[DFT (LDA)] In₂AlGaN₃Sb in Cm, on the lattice of In2AlGaN3As: average DOS within approximately ±0.2 eV of the Fermi level = 0.212 states/eV per atom
[DFT-HSE06] TiMo₂CN₂ in Cm: average DOS within approximately ±0.2 eV of the Fermi level = 0.090 states/eV per atom
[AM05+SOC] TiZnAl2 in I4/mmm: average DOS within approximately ±0.2 eV of the Fermi level = 0.823 states/eV per atom, mean magnitude of the group velocity on the Fermi surface = 3.763 10⁵ m/s
[r2SCAN+SOC] VTa2W3 in P4/mmm, on the lattice of TiTa2W3: average DOS within approximately ±0.2 eV of the Fermi level = 0.846 states/eV per atom
[DFT-HSE06] ε-Ag3Sn in Pmmn, -1% biaxial strain in the (001) plane: average DOS within approximately ±0.2 eV of the Fermi level = 0.219 states/eV per atom, strain energy per atom = 1.400 meV/atom, mean in-plane stress (negative in compression) = -1.306 GPa
[DFT-HSE06] Ta2Sn in P63/mmc: average DOS within approximately ±0.2 eV of the Fermi level = 0.603 states/eV per atom
[DFT-HSE06] Ba₂AuCu in R3m, +1.2% uniaxial strain along [1-100]: average DOS within approximately ±0.2 eV of the Fermi level = 0.498 states/eV per atom, mean magnitude of the group velocity on the Fermi surface = 3.949 10⁵ m/s, strain energy per atom = 0.585 meV/atom, σ_uniaxial (tensile > 0) = 0.416 GPa
[DFT-r2SCAN] YScAg₄ in C2/m: average DOS within approximately ±0.2 eV of the Fermi level = 0.381 states/eV per atom
[r2SCAN+SOC] nickel titanium (TiNi) in Pmma, on the lattice of TiPd: average DOS within approximately ±0.2 eV of the Fermi level = 1.149 states/eV per atom
[DFT-r2SCAN] Ga₃BN₂P₂ in P3m1, on the lattice of Al3BN2P2: average DOS within approximately ±0.2 eV of the Fermi level = 0.045 states/eV per atom
[DFT-PBEsol] CaMgGe in P6₃/mmc: average DOS within approximately ±0.2 eV of the Fermi level = 0.144 states/eV per atom, G_Hill = 34.80 GPa, Hill-averaged Young's modulus = 82.88 GPa, C11 = 111.6 GPa, C12 = 38.10 GPa, C13 = 25.45 GPa
[DFT-PBEsol] ZrCuAl in P6₃/mmc, on the lattice of TiCuAl: average DOS within approximately ±0.2 eV of the Fermi level = 0.690 states/eV per atom, ħω_p (directional average) = 5.345 eV, in-plane Drude plasma frequency = 3.154 eV, c-axis Drude plasma frequency = 8.111 eV, ρ × λ (directional average) = 8.378 10⁻¹⁶ Ω m², ρ0λ within the basal plane = 22.00 10⁻¹⁶ Ω m²
[MS-PBEl] Cu₂AgAu in P2/m, on the lattice of Pd2AgAu: average DOS within approximately ±0.2 eV of the Fermi level = 0.321 states/eV per atom, mean magnitude of the group velocity on the Fermi surface = 10.29 10⁵ m/s
[WC] Au₅In in C2/m: average DOS within approximately ±0.2 eV of the Fermi level = 0.302 states/eV per atom
[rev-vdW-DF2] ordered Mg₀.₅Zn₁.₅Cu in P6/mmm: average DOS within approximately ±0.2 eV of the Fermi level = 0.277 states/eV per atom
[SCAN] Y3Ni2Cu in P4/mmm: average DOS within approximately ±0.2 eV of the Fermi level = 0.667 states/eV per atom
[DFT-r2SCAN] CuAl2-type iron digermanide, -2.4% uniaxial strain along [001], other dimensions held: average DOS within approximately ±0.2 eV of the Fermi level = 0.386 states/eV per atom, DOS spin polarization near EF = -3.95 %, largest atomic spin magnetic moment = 1.893 μB, strain energy per atom = 6.957 meV/atom, σ_uniaxial (tensile > 0) = -6.954 GPa; vs lab value: unstrained FeGe2 (tetragonal Al2Cu type, I4/mcm): ordered moment 1.2 μB (for Fe)
[r2SCAN+SOC] CaAg₂Ga₃ in P6/mmm, on the lattice of CaPd2Ga3: average DOS within approximately ±0.2 eV of the Fermi level = 0.226 states/eV per atom
[WC] SrMgAgSn₂ in I4̄m2, +3% uniaxial strain along [001], other dimensions held: average DOS within approximately ±0.2 eV of the Fermi level = 0.235 states/eV per atom
[r2SCAN+SOC] B2 ruthenium monoaluminide, -3.6% uniaxial strain along [001], other dimensions held: average DOS within approximately ±0.2 eV of the Fermi level = 0.702 states/eV per atom, mean magnitude of the group velocity on the Fermi surface = 6.052 10⁵ m/s, ħω_p (directional average) = 8.145 eV, in-plane Drude plasma frequency = 8.090 eV, c-axis Drude plasma frequency = 8.254 eV, ρ × λ (directional average) = 5.580 10⁻¹⁶ Ω m²
[DFT-r2SCAN] Au₅Cu₃ in P4/mmm: average DOS within approximately ±0.2 eV of the Fermi level = 0.287 states/eV per atom
[HSE03+SOC] AuCd in P4/mmm: average DOS within approximately ±0.2 eV of the Fermi level = 0.223 states/eV per atom, mean magnitude of the group velocity on the Fermi surface = 16.93 10⁵ m/s
[WC] Co₂FeSi in Fm3̄m, +2.25% biaxial strain in the (001) plane, other dimensions held: average DOS within approximately ±0.2 eV of the Fermi level = 1.119 states/eV per atom, mean magnitude of the group velocity on the Fermi surface = 2.171 10⁵ m/s, DOS spin polarization near EF = -66.18 %, largest atomic spin magnetic moment = 2.792 μB; vs lab value: unstrained Co2FeSi (L2_1 full Heusler, Fm-3m): ordered moment 2.6 μB (for Fe, 300 K, XMCD at L2)
[SCAN] TaAg₂In in F4̄3m: average DOS within approximately ±0.2 eV of the Fermi level = 0.609 states/eV per atom, mean magnitude of the group velocity on the Fermi surface = 3.499 10⁵ m/s
[DFT-HSE06] Hf2O in P42/mnm: average DOS within approximately ±0.2 eV of the Fermi level = 0.309 states/eV per atom
[DFT (LDA)] Hf₅Ru₃ in P4/mmm: average DOS within approximately ±0.2 eV of the Fermi level = 0.651 states/eV per atom
[DFT (LDA)] VMoNbS₆ in Cm: average DOS within approximately ±0.2 eV of the Fermi level = 0.429 states/eV per atom
[DFT (LDA)] Ti₃Cu₂ in I4/mmm, at 2 GPa: average DOS within approximately ±0.2 eV of the Fermi level = 0.978 states/eV per atom
[r2SCAN-L] purple plague (AuAl₂), -1.5% biaxial strain in the (111) plane, other dimensions held: average DOS within approximately ±0.2 eV of the Fermi level = 0.303 states/eV per atom, mean magnitude of the group velocity on the Fermi surface = 10.66 10⁵ m/s, strain energy per atom = 6.844 meV/atom, mean in-plane stress (negative in compression) = -3.963 GPa
[DFT-HSE06] infinite-layer CaCuO₂, +1% uniaxial strain along [100]: average DOS within approximately ±0.2 eV of the Fermi level = 0.140 states/eV per atom, strain energy per atom = 0.648 meV/atom, σ_uniaxial (tensile > 0) = 1.771 GPa
[DFT (LDA)] VGaRu₂ in P4/mmm: average DOS within approximately ±0.2 eV of the Fermi level = 0.449 states/eV per atom, mean magnitude of the group velocity on the Fermi surface = 3.629 10⁵ m/s
[DFT-r2SCAN] Ba₃PdAs₄ in Immm: average DOS within approximately ±0.2 eV of the Fermi level = 0.231 states/eV per atom